Calculated properties

We ran DFT-PBE on Ru2BeAl (Fm-3m) and found that its volume is 12.3 Å³/atom. When Na2Cd2SnAs (P4mm) is calculated with DFT-r2SCAN, the volume is 25.2 Å³/atom. When KSn2 (P-3m1) is calculated with DFT-r2SCAN, the volume is 36.7 Å³/atom. When AlTh2SiN5 (Ima2) is calculated with DFT-r2SCAN, the volume is 12.5 Å³/atom. When Pa7Fe (Cmcm) is calculated with DFT-r2SCAN, the volume is 23.2 Å³/atom. We ran r2SCAN+rVV10 on ZrSCl (Pmmn) and found that its volume is 22.4 Å³/atom. We ran r2SCAN+rVV10 on ZnGaON (Pmn21) and found that its volume is 11.5 Å³/atom. We ran r2SCAN+rVV10 on potassium tin trichloride (P21/m) and found that its volume is 29.7 Å³/atom. When Ca2PdH4 (I4/mmm) is calculated with r2SCAN+rVV10, the volume is 12.2 Å³/atom. We ran r2SCAN+rVV10 on NaAlP2S6 (P-31c) and found that its volume is 20.8 Å³/atom. When LiCuSn4Te5 (I-4) is calculated with DFT-r2SCAN, the volume is 29.6 Å³/atom. We ran r2SCAN+rVV10 on Ca3PtO4 (Immm) and found that its volume is 13.2 Å³/atom. When CdHfF6 (R-3) is calculated with DFT-r2SCAN, the volume is 17.1 Å³/atom. We ran r2SCAN+rVV10 on ScInBr6 (R3) and found that its volume is 30.5 Å³/atom. We ran DFT-r2SCAN on RaBaPt (R3m) and found that its volume is 47.6 Å³/atom. When Cs2BeGeSe4 (Fddd) is calculated with r2SCAN+rVV10, the volume is 31.9 Å³/atom. We ran DFT-HSE06 on KBiTi2O6 (C2/m) and found that its volume is 16.9 Å³/atom. We ran DFT-r2SCAN on NaCo(CO3)2 (R-3) and found that its volume is 9.6 Å³/atom. When LaRuSi2P (I4mm) is calculated with DFT-r2SCAN, the volume is 17.9 Å³/atom. When Ga4P4Se3S13 (P1) is calculated with r2SCAN+rVV10, the volume is 24.0 Å³/atom. When Ga3SbSe2Br2 (Imm2) is calculated with r2SCAN+rVV10, the volume is 28.5 Å³/atom. As measured, Li2TiO3 (C2/c) has a volume of 8.86 Å³/atom (diffraction). We ran DFT-HSE06 on Li2TiO3 (Imm2) and found that its volume is 8.6 Å³/atom. When CdSO4·H2O (P21/c) is calculated with r2SCAN+rVV10, the volume is 10.5 Å³/atom. We ran r2SCAN+rVV10 on CaSb2S4 (R-3m) and found that its volume is 24.2 Å³/atom. When Li2Th(CN2)3 (P6322) is calculated with DFT-PBEsol, the volume is 12.7 Å³/atom. Experiment gives ScS (Fm-3m) a volume of 17.23 Å³/atom (diffraction). When scandium monosulphide (P63/mmc) is calculated with r2SCAN+rVV10, the volume is 17.9 Å³/atom. We ran r2SCAN+rVV10 on LiSr2AgH6 (Fm-3m) and found that its volume is 11.7 Å³/atom. We ran r2SCAN+rVV10 on PtCu2Au7AlO2 (P3m1) and found that its volume is 14.4 Å³/atom. We ran r2SCAN+rVV10 on NaMnSb (Cmcm) and found that its volume is 23.9 Å³/atom. When YMgAu2 (Fm-3m) is calculated with DFT-PBE, the volume is 20.9 Å³/atom. When CrTe2I (Cmcm) is calculated with r2SCAN+rVV10, the volume is 31.7 Å³/atom. When CaNiSi2 (Cmcm) is calculated with DFT-r2SCAN, the volume is 16.7 Å³/atom.